Calculated properties

Within PBE, PdSi [P213] is found to have an atomic volume of 15 Å3/atom. Experimentally, PdSi (Pnma) has a volume of 14.51 Å³/atom (diffraction). a Ba2 Cl1 P1(11-20) slab [R-3m] (9.2 Å thick film) was studied in HSE06@PBE, where its computed Eg equals 1.8 eV. Within PBE+D3(BJ), Hf2ZrSe6 [C2/m] is found to have an a-axis length of 13.73 Å, a unit-cell edge length b of 3.727 Å, a length of lattice vector c of 8.850 Å, a mass density of 7.012 g/cm3, an average nearest-neighbor distance ⟨dNN⟩ of 2.670 Å and a β angle of the conventional unit cell of 105.3 °. Within PBE, V_Ge⁰ in C1 Ge1 Mg1 S1 [Pmm2] (32-site supercell) is found to have a computed largest spacing between adjacent energy levels near the Fermi level of 0.214 eV and a computed highest occupied to lowest unoccupied eigenvalue gap of 0.000 eV. Na_Mg (site 3 of 3) in Mg5 O6 Zn1 [Cmmm] (substitution level 1/20) was studied in PBEsol, where its substitution energy E_sub equals 3.9 eV. Within r2SCAN, Mo1 N4 Nb1 Ti2 [P-3m1] is found to have an electronic density of states near the Fermi level (within about 0.4 eV) of 0.572 states/eV per atom. an O2 Ti1(010) slab [Pnma] (3.7 Å thick film) was studied in revPBE, where its ionization potential equals 7.5 eV. Measurements on O2 Ti1 (phase not stated) find an ionisation energy of 7.3 eV. W2S3Se [Pm] was studied in vdW-DF-cx, where its computed minimum direct band gap equals 1.547 eV. The (11-20) surface of Hg2SSe [P3m1] (8.5 Å film) was studied in SCAN, where its CBM depth below vacuum equals 4.7 eV. Within PBE, Ba1 O6 Sr1 Ti1 Zr1 [Pmmm] (remark: doubtful) is found to have a directionally averaged hole effective mass (harmonic mean) of 1.342 m_0. A sheet of B6C3SeS2 was studied in vdW-DF2 (remark: doubtful), where its ionization potential equals 5.1 eV. V_Ca⁰ in cubic CaF2 (24-site supercell) was studied in PBEsol, where its net spin magnetisation per cell equals 2 μ_B and its maximum site-projected spin moment equals 0.168 μ_B. A two-dimensional (2D) nanosheet of Bi1 Sb3 Se2 Te4 [Pm] (1 monolayer) was studied in PET-OMat-S+D3(BJ) (machine-learned potential), where its cleaving energy equals 0.4 J m⁻². Sb_Zr in Hf1 O8 Ti1 Zr2 [C222] (substitution level 1/6) was studied in PBEsol, where its substitution energy E_sub equals 7.3 eV. Within r2SCAN, an ordered Hf0.5Ti0.5Se2(010) slab [Pc] (19.4 Å thick film) (remark: doubtful: it includes the strain energy of another functional's geometry) is found to have a specific surface energy of 0.8 J m⁻². The (001) surface of CrB-type VB [Cmcm] (5.9 Å film) was studied in PBEsol, where its work function equals 4.1 eV. Within optB88-vdW, N2 Sr2 Zn1 [I4/mmm] (remark: doubtful) is found to have a directionally averaged hole effective mass (harmonic mean) of 0.779 m_0. Within r2SCAN, Sr substituting for Sc in ScCu2N2Cl [P-6m2] (1 in 4) is found to have an electronic density of states near the Fermi level (within about 0.4 eV) of 0.775 states/eV per atom. Within PBEsol, Ba_Rb (site 2 of 3) in Cu1 O2 Rb3 [P21/c] (substitution level 1/12) is found to have a substitution energy E_sub of -0.4 eV. Ca1 O3 Ru1 [I4/mcm] was studied in MACE-MPA-0 (machine-learned potential), where its heat of formation equals -1.9 eV atom⁻¹. Within HSE06@PBE, Li2PbGeS4 [I-42m] is found to have a computed Eg of 3.0 eV. In experiments on Li2PbGeS4 (I-42m), the optical gap is 2.41 eV (reported as an indirect gap, at an unstated temperature). Within LAK, Al_i⁰ in ordered AlSb0.75P0.25 [P-43m] (32-atom supercell, elemental reference states) (remark: doubtful: it includes the strain energy of another functional's geometry) is found to have a formation energy of 2.8 eV. Cl_Se (site 1 of 6) in ordered PtS0.5Se1.5 [P3m1] (substitution level 1/18) was studied in PBE+D3(BJ), where its a-axis length equals 3.720 Å, its length of lattice vector c equals 19.25 Å, its average distance from the dopant site to its 3 nearest neighbors equals 2.577 Å and its relative change in volume per atom equals 0.691 %. Within LDA, the (110) surface of ScAlN2 [P4/mmm] (10.7 Å film) is found to have a specific surface energy of 1.3 J m⁻². Within PBE+D3(BJ), Br_Se (site 1 of 2) in 3R-GaSe (+2% biaxial strain in the (0001) plane, 1/14 doping) is found to have a substitution energy E_sub of 1.0 eV. a Hf1 N3 Nb1 Ti1(110) slab [I4mm] (8.7 Å thick film) was studied in PBEsol, where its work function equals 2.7 eV. Within PBEsol, PbSb2O6-type CaSb2O6 [P-31m] is found to have an a-axis length of 5.270 Å, a length of lattice vector c of 5.025 Å, a mass density of 5.215 g/cm3, an average nearest-neighbor distance ⟨dNN⟩ of 2.048 Å and a shortest interatomic distance of 2.005 Å. As measured, CaSb2O6 (P-31m) has a = 5.23, c = 5.02 Å (PbSb2O6 type). Within HSE06@PBE, an ordered AlP0.2As0.8(010) slab [Cm] (8.0 Å thick film) is found to have a CBM depth below vacuum of 4.0 eV. Re_W in a sheet of Te2 W1 (substitution level 1/12) was studied in PBE (remark: doubtful: it includes the strain energy of another functional's geometry), where its substitution energy E_sub equals 1.0 eV. Within PBE+D4, ordered CdS0.6Te0.4 [I-4m2] is found to have a computed minimum direct band gap of 0.429 eV. Within PBE, B4 Co2 Mo1 [Immm] is found to have a heat of formation of -0.4 eV atom⁻¹. S3 Se1 Te1 Zn5 [Imm2] was studied in LDA (remark: doubtful: it includes the strain energy of another functional's geometry), where its heat of formation equals -0.7 eV atom⁻¹.